Computed values

* Ti4O2PSe (P-6m2): TPSS (remark: doubtful: it includes the strain energy of another functional's geometry) heat of formation -1.7 eV per atom
* Ba2 Br2 Hg1 S2 (C2/m): SevenNet-0 (machine-learned potential) heat of formation -1.7 eV per atom
* Cl6 Cs1 Rb2 Tl1 (R3): r2SCAN+SOC heat of formation -1.7 eV per atom
* Au1 Li1 O4 Sr2 (P4/mmm): DFT (PBEsol) heat of formation -2.0 eV per atom
* C1 N1 Nb1 V1 (P4/nmm): MACE-MPA-0 (machine-learned potential) (remark: doubtful: it relaxed to a cell whose proportions differ from the given one's by over 8%) heat of formation -0.7 eV per atom
* Hg1 Mg2 O6 Zn3 (P3m1): MACE-MPA-0 (machine-learned potential) heat of formation -1.7 eV per atom
* Br6 Ca2 Sr1 (P-62m): MACE-MPA-0+D3(BJ) (machine-learned potential) heat of formation -2.3 eV per atom
* La1 Sn1 Zn1 (P4/nmm): optB86b-vdW heat of formation -0.6 eV per atom
* Cd1 Mg1 O4 Zn2 (P-42m): DFT (PBEsol) heat of formation -1.6 eV per atom
* 3R-molybdenum(IV) telluride: rVV10 heat of formation -0.2 eV per atom [measured: MoTe2 (P21/m): formation enthalpy -84 kJ/mol, or -0.2902 eV/atom (powder, 298.15 K, quoted from O'Hare and Hope)]
* Mn1 W3 (Fm-3m): r2SCAN meta-GGA heat of formation 0.2 eV per atom
* Ba1 Ga1 Si2 Zn1 (I-4m2): r2SCAN+SOC heat of formation -0.3 eV per atom